compound	symmetry	measured	functional	bulk modulus [GPa]
ZnBeS₂	Pmn2₁, No. 31	-	r2SCAN	86
ordered ScSb₀.₂₅As₀.₇₅	Pm-3m, No. 221	-	r²SCAN+rVV10	87
NaTaPd₆	P4/mmm, No. 123	-	r2SCAN	145
Nb₂SnB₃	Cmmm, No. 65	-	r2SCAN	162
BaIr₄Bi₁₂	Im-3, No. 204	-	r²SCAN+rVV10	86
SrRh2As2	I4/mmm	-	r2SCAN	85
LiAl₅Sb₄Te₂	C2, No. 5	-	r²SCAN+rVV10	48
La2ZrBe4	R-3m	-	r²SCAN+rVV10	57
Sr₂LaAl₂O₇	I4/mmm, No. 139	-	r2SCAN	155
Ti₄C₃	Pm-3m, No. 221	-	r2SCAN	230
Hf₃Ti₅Al	P-62c, No. 190	-	r2SCAN	109
SbAs₃S₄F₆	Pbcm, No. 57	-	r²SCAN+rVV10	15
Sb₂Te₃	P-3c1, No. 165	Sb2Te3 (R-3m): bulk modulus 40 GPa (equation of state with B' = 4.0)	r²SCAN+rVV10	26
ZrSnGe	Cmcm, No. 63	-	r2SCAN	104
Sc₂HfFe₅Co	P-3m1, No. 164	-	r2SCAN	133
G-phase Ta₆Co₁₆Si₇	-	-	r2SCAN	244